DFT results

Task: estimate the DFT (LDA) result for Al<sub>4</sub>ZnPt (I422) (-0.8% uniaxial strain along [001]).
Answer: density of states within about 0.2 eV of the Fermi level 0.346 states/eV per atom, energy relative to the unstrained cell 0.559 meV/atom and uniaxial stress, positive in tension -1.504 GPa

Q: What does DFT (PBEsol) give for CoSc<sub>3</sub>B<sub>2</sub>C<sub>2</sub> (Imm2) (-0.5% biaxial strain in the (010) plane)?
A: The density of states within about 0.2 eV of the Fermi level is 0.644 states/eV per atom, the energy relative to the unstrained cell is 0.464 meV/atom and the mean in-plane stress, positive in tension is -1.278 GPa.

Task: estimate the DFT (PBE) result for a sheet of NbS2.
Answer: density of states within about 0.2 eV of the Fermi level 0.836 states/eV per atom

Q: What does DFT (r2SCAN) give for NbTaHf<sub>2</sub>C<sub>4</sub> (C2/m) (-1.5% biaxial strain in the (001) plane)?
A: The density of states within about 0.2 eV of the Fermi level is 0.271 states/eV per atom, the energy relative to the unstrained cell is 11.45 meV/atom and the mean in-plane stress, positive in tension is -10.63 GPa.

Q: What does DFT (LDA) give for InSb<sub>3</sub>Se<sub>3</sub>Te<sub>3</sub> (Cm) (remark: doubtful)?
A: The density of states within about 0.2 eV of the Fermi level is 0.048 states/eV per atom.

Q: What does r²SCAN+rVV10 give for La3AlC (Pm-3m)?
A: The density of states within about 0.2 eV of the Fermi level is 0.614 states/eV per atom.

Q: What does DFT (PBEsol) give for Pd<sub>2</sub>PtTiSi<sub>4</sub> (Pm) (-2% uniaxial strain along [010])?
A: The density of states within about 0.2 eV of the Fermi level is 0.571 states/eV per atom, the energy relative to the unstrained cell is 1.399 meV/atom and the uniaxial stress, positive in tension is -1.336 GPa.

Q: What does DFT (PBEsol) give for Ta<sub>3</sub>WN<sub>2</sub> (Imm2)?
A: The density of states within about 0.2 eV of the Fermi level is 0.397 states/eV per atom.

Task: estimate the revPBE result for WTiC (P3m1).
Answer: density of states within about 0.2 eV of the Fermi level 0.317 states/eV per atom and mean Fermi velocity 2.249 10⁵ m/s

Task: estimate the PBE+D3(BJ) result for TaMoS3Te (P3m1).
Answer: density of states within about 0.2 eV of the Fermi level 0.526 states/eV per atom

Q: What does DFT (PBEsol) give for In2AlNSb2 (I-4m2) (-3% biaxial strain in the (001) plane) (remark: doubtful)?
A: The density of states within about 0.2 eV of the Fermi level is 0.301 states/eV per atom and the energy relative to the unstrained cell is 4.912 meV/atom.

Task: estimate the DFT (LDA) result for TiW2CN2 (P-6m2).
Answer: density of states within about 0.2 eV of the Fermi level 0.254 states/eV per atom

Task: estimate the SCAN result for Ta5Ni (Cmmm) (at 7.5 GPa).
Answer: density of states within about 0.2 eV of the Fermi level 0.834 states/eV per atom

Task: estimate the LAK result for BiLaRb (I4/mmm) (on the lattice of KLaBi).
Answer: density of states within about 0.2 eV of the Fermi level 0.458 states/eV per atom

Task: estimate the DFT (PBE) result for B2 LiMg (Pm-3m).
Answer: density of states within about 0.2 eV of the Fermi level 0.413 states/eV per atom and mean Fermi velocity 8.966 10⁵ m/s

Q: What does PW91 give for Co (Fm-3m) (+1.2% biaxial strain in the (001) plane)?
A: The density of states within about 0.2 eV of the Fermi level is 1.204 states/eV per atom, the mean Fermi velocity is 3.671 10⁵ m/s, the spin polarisation near the Fermi level is -74.09 % and the largest spin moment on one atom is 1.737 μB.
Experimentally, Co (cubic close-packed (fcc), nanocrystalline, Fm-3m) has an ordered moment of 1.8 μB (film, 21.6 nm, for Co, 300 K, SQUID magnetometry).

Q: What does DFT (PBE) give for NiPtCo<sub>2</sub>Si<sub>4</sub> (Pm)?
A: The density of states within about 0.2 eV of the Fermi level is 0.314 states/eV per atom.

Q: What does r²SCAN+rVV10 give for Ge2Ga2Te5 (P-3m1) (-2.4% biaxial strain in the (0001) plane) (remark: doubtful: the k-mesh, or the interpolation on it, may be too coarse)?
A: The density of states within about 0.2 eV of the Fermi level is 0.379 states/eV per atom.

Q: What does GFN1-xTB (tight binding) give for Ge (Ia-3)?
A: The density of states within about 0.2 eV of the Fermi level is 0.176 states/eV per atom.

Task: estimate the AM05 result for Nb.
Answer: density of states within about 0.2 eV of the Fermi level 1.523 states/eV per atom and mean Fermi velocity 5.574 10⁵ m/s

Task: estimate the DFT (LDA) result for SnSSe (P-3m1) (on the lattice of WSSe).
Answer: density of states within about 0.2 eV of the Fermi level 0.515 states/eV per atom

Q: What does DFT (PBEsol) give for ZrPtSi2 (Pmn21) (+1.5% biaxial strain in the (001) plane)?
A: The density of states within about 0.2 eV of the Fermi level is 0.273 states/eV per atom, the energy relative to the unstrained cell is 6.224 meV/atom and the mean in-plane stress, positive in tension is 4.255 GPa.

Q: What does DFT (PBEsol) give for Cr3Ge (Pm-3m)?
A: The density of states within about 0.2 eV of the Fermi level is 1.421 states/eV per atom and the mean Fermi velocity is 2.323 10⁵ m/s.

Task: estimate the DFT (PBE) result for TaWC2 (R-3m) (+1.6% uniaxial strain along [1-100], other dimensions held).
Answer: density of states within about 0.2 eV of the Fermi level 0.377 states/eV per atom, mean Fermi velocity 7.326 10⁵ m/s, energy relative to the unstrained cell 5.175 meV/atom and uniaxial stress, positive in tension 9.251 GPa